First-principles data

Formula	Space group	Case	Functional	Remark	Result	measured
Al<sub>2</sub>Zn<sub>3</sub>Ge<sub>3</sub>N<sub>8</sub>	Pm, No. 6	-1.6% uniaxial deformation along [100]	DFT (PBEsol)	-	longest Ge bond length in the first coordination shell 1.972 Å; average transverse strain 0.582 %	-
SnSSe	P-3m1, No. 164	-	MACE-MPA-0 (machine-learned potential)	doubtful: it includes the strain energy of another functional's geometry	E<sub>form</sub> -0.09 eV atom⁻¹	-
TaVTe<sub>8</sub> (tantalum vanadium telluride)	P422, No. 89	-	DFT (PBE)	-	average volume per atom 29.8 Å^3/atom	-
SnS2	-	sheet	HSEsol	-	CBM depth below vacuum 5.12 eV	-
Ta4Mo2RuCo	R-3m	-1% biaxial strain in the (0001) plane	DFT (PBEsol)	-	theoretical energy band gap 0.00 eV	-
GePb3C3Sn	Pm	-1% biaxial strain in the (100) plane	MACE-MPA-0 (machine-learned potential)	-	total energy per atom referenced to zero strain 1.917 meV/atom; mean in-plane normal stress in the tension-positive convention -1.463 GPa	-
B<sub>6</sub>N<sub>5</sub>P	P-6m2, No. 187	at 4 GPa	rev-vdW-DF2	-	average volume per atom 9.4 Å^3/atom	-
YSc<sub>2</sub>AlN<sub>4</sub> (yttrium scandium aluminum nitride)	I-4m2, No. 119	-	DFT (PBE)	-	electron effective mass m* 0.25 m₀	-
TiBr<sub>4</sub> (titanium bromide)	C2/c, No. 15	-	hybrid DFT (HSE06)	-	theoretical energy band gap 2.69 eV	-
ordered Sn<sub>0.5</sub>Si<sub>0.5</sub>C	P6<sub>3</sub>mc, No. 186	-	PET-OMat-S+D3(BJ) (machine-learned potential)	without LO-TO splitting	highest Γ-point phonon frequency 887 1/cm	-
rock-salt VN	-	-	PW91	-	mean density of states in a window of roughly ±0.2 eV centred on E<sub>F</sub> 0.889 states/eV per atom; average electron speed at the Fermi level 4.165 10⁵ m/s	-
Na<sub>2</sub>SO	P-6m2, No. 187	at 5 GPa	HSE06@PBE	-	theoretical energy band gap 2.32 eV	-
ordered Ta<sub>0.5</sub>Nb<sub>0.5</sub>P	Imm2, No. 44	under biaxial strain of -2% in the (010) plane	DFT (r2SCAN)	-	total energy per atom referenced to zero strain 14.18 meV/atom; mean in-plane normal stress in the tension-positive convention -7.158 GPa	-
B2 WMo	Pm-3m	started as CsCl type	revPBE	-	mean density of states in a window of roughly ±0.2 eV centred on E<sub>F</sub> 0.540 states/eV per atom; arithmetic mean of the Voigt and Reuss shear moduli 134.1 GPa; Young's modulus (Voigt–Reuss–Hill average) 347.6 GPa; second-order elastic constant C<sub>11</sub> 493.4 GPa; second-order elastic constant C<sub>12</sub> 179.2 GPa; second-order elastic constant C<sub>44</sub> 120.7 GPa	-
VNiP (vanadium nickel phosphide)	Pnma, No. 62	-	DFT (PBE)	-	lattice parameter a 5.877 Å; b-axis lattice constant 3.482 Å; c 6.841 Å	-
Co3Cu	I4/mmm	-	DFT (PBEsol)	-	average volume per atom 10.7 Å^3/atom	-
AgCu<sub>2</sub>Ga intermetallic	F-43m, No. 216	-	MACE-MPA-0 (machine-learned potential)	-	lowest zone-center optical phonon frequency (negative if imaginary) 108.1 1/cm	-
TaLi<sub>2</sub>PO<sub>6</sub>	R3, No. 146	-	CHGNet 0.3.0+D3(BJ) (machine-learned potential)	-	bulk modulus 95 GPa	-
ordered Sc<sub>0.5</sub>In<sub>0.5</sub>N	P3m1, No. 156	under biaxial strain of +1.5% in the (0001) plane	DFT (PBEsol)	-	total energy per atom referenced to zero strain 3.843 meV/atom; mean in-plane normal stress in the tension-positive convention 2.702 GPa	-
SnSi11	C2	on the lattice of GeSi11	DFT (LDA)	doubtful: the gap is so narrow that the bands may be inverted	electron effective mass m* 0.32 m₀	-
Ga	Cmce	+2.4% uniaxial strain along [010]	DFT (PBEsol)	-	average volume per atom 19.7 Å^3/atom	unstrained Ga (Cmce): volume = 19.59 Å³/atom (diffraction)
TiSnS4	P-3m1	-	hybrid DFT (HSE06)	-	theoretical energy band gap 1.07 eV	-
Cu2CdSn	P-6m2	+2.4% biaxial strain in the (11-20) plane, other dimensions held	DFT (PBE)	-	mean NN distance 2.660 Å; minimum first-shell coordination distance d<sub>min</sub> of Sn 2.766 Å; longest Sn bond length in the first coordination shell 2.769 Å	-
VSi<sub>4</sub>C<sub>5</sub>	Imm2, No. 44	-	DFT (r2SCAN)	-	mean density of states in a window of roughly ±0.2 eV centred on E<sub>F</sub> 0.224 states/eV per atom; DOS spin polarization near E<sub>F</sub> 99.49 %; maximum spin magnetic moment on a single atom 0.759 Bohr magnetons	-